Calculated properties

## Ca2PtNi3 (R-3m, rhombohedral)
DFT (r2SCAN) results
V/N: 15.9 Å3/atom

## ordered CdBeS0.5Se1.5 (P3m1, trigonal)
DFT-PBEsol results
crystallographic density Dx: 4.948 g/cc
mean nearest-neighbour distance: 2.317 Å
cell length a: 3.881 Å
unit-cell edge length c: 13.17 Å
mean bond length between the Be site and its 4 nearest neighbours: 2.293 Å

## InAlNSb (P3m1, trigonal)
DFT (LDA) results
near-Fermi-level density of states (DOS, window half-width ≈ 0.2 eV): 0.229 states/eV per atom

## Ge3Sn3S4Se2 (C2/m)
hybrid DFT (HSE06) results
remark: doubtful: it includes the strain energy of another functional's geometry
ΔEf: -0.21 eV/atom

## Ti6CrSb2 (Amm2, orthorhombic), uniaxial strain ε = -2% along [001]
WC results
near-Fermi-level density of states (DOS, window half-width ≈ 0.2 eV): 1.018 states/eV per atom

## ordered TaPtAl0.5In0.5 (P-4m2, tetragonal)
RPA@r2SCAN results
ΔEf: -0.56 eV/atom

## Ba2CoF6 (I4/mmm, tetragonal)
SevenNet-0 (machine-learned potential) results
V/N: 15.8 Å3/atom

## AuCuIn2Se2Te2 (C2, monoclinic)
hybrid DFT (HSE06) results
calculated smallest direct gap: 0.292 eV

## ScCu2Zn (Fm-3m)
DFT-PBEsol results
near-Fermi-level density of states (DOS, window half-width ≈ 0.4 eV): 0.548 states/eV per atom

## Cs2SiF6 (Fm-3m, cubic)
DFT (r2SCAN) results
V/N: 19.3 Å3/atom
experiment: volume = 19.52 Å³/atom (diffraction)

## GdAgSe2 (I41md, tetragonal), at 1.5 gigapascals
DFT-PBEsol results
cell length a: 5.651 Å
unit-cell edge length c: 11.54 Å
crystallographic density Dx: 7.622 g/cc
mean nearest-neighbour distance: 2.826 Å
shortest Ag–X distance (X in the first shell): 2.826 Å
longest Ag–neighbour distance in the first coordination sphere: 2.922 Å
experiment: GdAgSe2 (tetragonal, AgYbS2 type, I41md) at ambient pressure: density = 7.03 g/cm³ (X-ray)

## ordered Sn0.25Ge0.5Si0.25O2 (Cmmm, orthorhombic), uniaxial strain ε = +0.8% along [010]
DFT-PBEsol results
V/N: 9.7 Å3/atom